* EuB2C2 in P42/mmc: PBE+U largest spin moment on one atom 6.670 μB
* Ni3Fe2Mn in P2/m, (001) biaxial strain, ε = -1.5%: AM05 computed band gap 0.00 eV
* SnMgO3 in R32: MACE-MPA-0 (machine-learned potential) formation energy -2.23 eV/atom
* B2 TiZn in Pm-3m: DFT-PBEsol density 6.304 g/cm³, mean distance to the nearest neighbour 2.686 Å, lattice constant a 3.101 Å, mean distance from the Ti site to its 8 nearest neighbours 2.686 Å; vs lab value: a = 3.146 Å (B2 (CsCl type))
* Zr2SrPbO6 in Fm-3m: SevenNet-0 (machine-learned potential) longitudinal speed of sound in a polycrystal 6.408 km/s, transverse speed of sound in a polycrystal 3.489 km/s, elastic Debye temperature 471.4 K
* paraelectric TaLiO3: DFT-PBEsol (remark: doubtful: it includes the strain energy of another functional's geometry) formation energy -2.72 eV/atom; vs lab value: TaLiO3 (hexagonal, R3c): formation enthalpy = -1419.2 kJ/mol (298 K)
* TiHfN2 in P4/mmm, (001)-plane biaxial strain: +2%, cell clamped out of plane: DFT-PBEsol lowest optical phonon at the zone centre (negative if imaginary) 195.4 cm⁻¹
* Ba2RuNbO6 in P4/mmm, +2.4% biaxial strain in the (110) plane: MACE-MPA-0 (machine-learned potential) energy relative to the unstrained cell 11.76 meV/atom, mean in-plane stress, positive in tension 5.481 GPa
* Co2Ni3Si10 in I4/mmm, -1.5% biaxial strain in the (001) plane: DFT (r2SCAN) volume 12.5 Å³/atom
* AlB2-type NbB2: DFT (r2SCAN) density of states within about 0.2 eV of the Fermi level 0.338 states/eV per atom, mean Fermi velocity 8.287 10⁵ m/s
* InAgBa2O4 in P4/mmm: SevenNet-0 (machine-learned potential) shear modulus (Hill average) 23.05 GPa, Young's modulus (Hill average) 62.43 GPa, elastic constant C11 126.2 GPa, elastic constant C12 40.57 GPa, elastic constant C13 39.82 GPa, elastic constant C33 150.9 GPa
* GeSiC in P3m1: r2SCAN+rVV10 density of states within about 0.2 eV of the Fermi level 0.158 states/eV per atom
* MgGeN2 in P3m1, at 8 gigapascals: HSE06@PBE computed band gap 1.79 eV; vs lab value: MgGeN2 (Pna21): band gap = 4.28 eV (film, optical transmittance)
* MgO in Pm-3n, (001)-plane biaxial strain: -3%, cell clamped out of plane: PET-OMAD-S (machine-learned potential) energy relative to the unstrained cell 20.59 meV/atom, mean in-plane stress, positive in tension -8.015 GPa
* Y2ScAlN4 in Cm: PET-OMAD-S+D3(BJ) (machine-learned potential) (remark: without LO-TO splitting) highest zone-center phonon frequency 647 cm-1
* FePtNi2 in Pmma, +3% biaxial strain in the (100) plane: DFT-PBEsol (remark: doubtful) energy relative to the unstrained cell 26.78 meV/atom
* V2Fe2O7 in Fdd2: DFT (r2SCAN) largest spin moment on one atom 3.670 μB
* InLu3N4 in I4/mmm: optB86b-vdW hole mass (harmonic mean over directions) 0.304 m_e
* alpha-Si3N4: GFN1-xTB (tight binding) mean electron effective mass 0.88 m_e; vs lab value: Si3N4 (amorphous): electron mass = 0.5 m_e (film, approximate value)
* GaPdYO4 in I4mm: PW91 (remark: doubtful) density of states within about 0.2 eV of the Fermi level 0.141 states/eV per atom
* tetragonal PbTiO3 in P4mm, +3.6% biaxial strain in the (100) plane: hybrid DFT (HSE06) computed smallest direct gap 3.789 eV
* MoHfSi in Pnma: DFT-PBEsol lattice constant a 6.909 Å, lattice constant b 3.461 Å, lattice constant c 8.140 Å, density 10.32 g/cm³, mean distance to the nearest neighbour 2.569 Å, shortest distance from Si to its first shell of neighbours 2.497 Å
* beta-ZnNi in Pm-3m: DFT-PBEsol (remark: without LO-TO splitting) highest zone-center phonon frequency 251 cm-1
* InAlAg2Te4 in I-4: PET-OMat-S (machine-learned potential) formation energy -0.34 eV/atom
* FeNbSb half-Heusler: hybrid DFT (HSE06) computed smallest direct gap 2.003 eV
* InNbC2 in P63mc: WC mean electron effective mass 0.49 m_e
* rhombohedral double perovskite TaBiBa2O6, under uniaxial strain of +1% in the [0001] direction: DFT-PBEsol mean electron effective mass 0.48 m_e
* KO4I in I41/a, cell parameters taken from KO4Br: DFT-PBEsol mean electron effective mass 0.67 m_e
* In2CdSe4 in I-42m, at 4.5 gigapascals: RPBE volume 27.5 Å³/atom
* Ga5P3As2 in Imm2: DFT-PBE hole mass (harmonic mean over directions) 0.174 m_e
* InGa7N8 in P3m1: DFT-PBE computed band gap 1.06 eV
* AlLuSc2O6 in P-6m2, at 6 gigapascals: DFT-PBEsol computed band gap 3.43 eV